{"formula": "AuInLa", "sg": "No. 189", "xc": "DFT (PBEsol)", "mean density of states in a window of roughly ±0.4 eV centred on EF [states/eV per atom]": 0.552}
{"formula": "Si4Ge3C", "sg": "P-43m", "xc": "DFT-LDA", "mean density of states in a window of roughly ±0.4 eV centred on EF [states/eV per atom]": 0.083}
{"formula": "Ge2Ir2NiPdSi2", "sg": "No. 6", "xc": "r2SCAN meta-GGA", "mean density of states in a window of roughly ±0.4 eV centred on EF [states/eV per atom]": 0.248}
{"formula": "C2NbSi", "sg": "No. 156", "xc": "DFT-LDA", "mean density of states in a window of roughly ±0.4 eV centred on EF [states/eV per atom]": 0.299}
{"formula": "FeB-type SiTi", "case": "vanadium replacing titanium, 25% V-doped", "xc": "DFT (PBE)", "mean density of states in a window of roughly ±0.4 eV centred on EF [states/eV per atom]": 0.534}
{"formula": "YPd3N2I2", "sg": "Cc", "xc": "r2SCAN+rVV10", "mean density of states in a window of roughly ±0.4 eV centred on EF [states/eV per atom]": 0.355}
{"formula": "Ga3Mg", "sg": "No. 194", "case": "point defect Pb_Mg, 1 of 6 replaced", "xc": "DFT (PBEsol)", "mean density of states in a window of roughly ±0.4 eV centred on EF [states/eV per atom]": 0.434}
{"formula": "MoNbSe4", "case": "point defect Ga_Nb in a sheet, 16.7% Ga-doped", "xc": "GFN1-xTB (tight binding)", "mean density of states in a window of roughly ±0.4 eV centred on EF [states/eV per atom]": 0.548}
{"formula": "CoAg", "sg": "R-3m", "case": "Cd substituting for Ag, 1 in 16", "xc": "r2SCAN meta-GGA", "mean density of states in a window of roughly ±0.4 eV centred on EF [states/eV per atom]": 0.583, "spin polarisation in the vicinity of the Fermi level [%]": -53.84, "cell spin magnetic moment [Bohr magnetons]": 29.65, "maximum local spin moment [Bohr magnetons]": 2.045}
{"formula": "BCMg", "sg": "No. 187", "xc": "DFT (PBEsol)", "mean density of states in a window of roughly ±0.4 eV centred on EF [states/eV per atom]": 0.172}
{"formula": "D022 NbPd3", "sg": "No. 139", "case": "point defect V_Pd⁰ (site 1 of 2), supercell of 36 atoms", "xc": "r2SCAN meta-GGA", "mean density of states in a window of roughly ±0.4 eV centred on EF [states/eV per atom]": 0.473}
{"formula": "β-NNb2", "case": "point defect V_N⁰ (site 2 of 2), supercell of 27 atoms", "xc": "DFT (PBE)", "mean density of states in a window of roughly ±0.4 eV centred on EF [states/eV per atom]": 0.517}
{"formula": "RbCd4As3", "sg": "C2/m", "xc": "r2SCAN+D3(BJ)", "mean density of states in a window of roughly ±0.4 eV centred on EF [states/eV per atom]": 0.042}
{"formula": "Mo2N5TaW2", "sg": "No. 187", "xc": "DFT (PBEsol)", "mean density of states in a window of roughly ±0.4 eV centred on EF [states/eV per atom]": 0.493}
{"formula": "S2Se2SnW", "sg": "No. 156", "case": "point defect V_Se⁰ (next to 3 W), supercell of 24 atoms", "xc": "r2SCAN+rVV10", "mean density of states in a window of roughly ±0.4 eV centred on EF [states/eV per atom]": 0.332}
{"formula": "C2CrTi", "sg": "No. 166", "case": "point defect Ti_Cr⁰, supercell of 28 atoms", "xc": "DFT-LDA", "mean density of states in a window of roughly ±0.4 eV centred on EF [states/eV per atom]": 0.530}
{"formula": "TiMoTe4", "sg": "P-6m2", "case": "neutral Mo vacancy, 24-atom cell", "xc": "DFT (PBE)", "mean density of states in a window of roughly ±0.4 eV centred on EF [states/eV per atom]": 0.709}
{"formula": "NbS8W3", "sg": "No. 25", "case": "point defect Br_S (site 3 of 4), 1 of 16 replaced", "xc": "DFT-LDA", "remark": "doubtful", "mean density of states in a window of roughly ±0.4 eV centred on EF [states/eV per atom]": 0.142}
{"formula": "A15 GeNb3", "sg": "No. 223", "case": "point defect Sb_Ge, 1 of 8 replaced", "xc": "PW91", "remark": "doubtful", "mean density of states in a window of roughly ±0.4 eV centred on EF [states/eV per atom]": 0.974}
{"formula": "L12 NiPt3", "sg": "Pm-3m", "xc": "LAK", "remark": "not the ground state", "mean density of states in a window of roughly ±0.4 eV centred on EF [states/eV per atom]": 1.103, "spin polarisation in the vicinity of the Fermi level [%]": -44.00, "maximum local spin moment [Bohr magnetons]": 1.165}
{"formula": "ordered Hf0.5Ti0.5C", "sg": "No. 166", "case": "point defect Ta_Ti, 1 of 7 replaced", "xc": "DFT (PBE)", "mean density of states in a window of roughly ±0.4 eV centred on EF [states/eV per atom]": 0.164}
{"formula": "SbSe2Te2V", "case": "two-dimensional crystal", "xc": "DFT (PBEsol)", "mean density of states in a window of roughly ±0.4 eV centred on EF [states/eV per atom]": 0.517, "spin polarisation in the vicinity of the Fermi level [%]": 38.49, "maximum local spin moment [Bohr magnetons]": 1.215, "mixing enthalpy ΔH_mix with respect to SbVSe4 and SbVTe4 in the same 2D structure [meV per atom]": 3.516}
{"formula": "Al", "sg": "Fm-3m", "measured": "plasma energy = 14.75 eV (fcc, optical), product of resistivity and mean free path = 7.6 10⁻¹⁶ Ω m² (single crystal, by Fuchs' model, residual resistivity against thickness)", "xc": "PW91", "mean density of states in a window of roughly ±0.4 eV centred on EF [states/eV per atom]": 0.425, "directionally averaged bare plasma frequency [eV]": 12.51, "orientationally averaged ρλ figure of merit [10⁻¹⁶ Ω m²]": 4.987}
{"formula": "CoRuSi2", "sg": "No. 4", "xc": "DFT (PBEsol)", "mean density of states in a window of roughly ±0.4 eV centred on EF [states/eV per atom]": 0.541, "spin polarisation in the vicinity of the Fermi level [%]": -16.20, "maximum local spin moment [Bohr magnetons]": 0.599}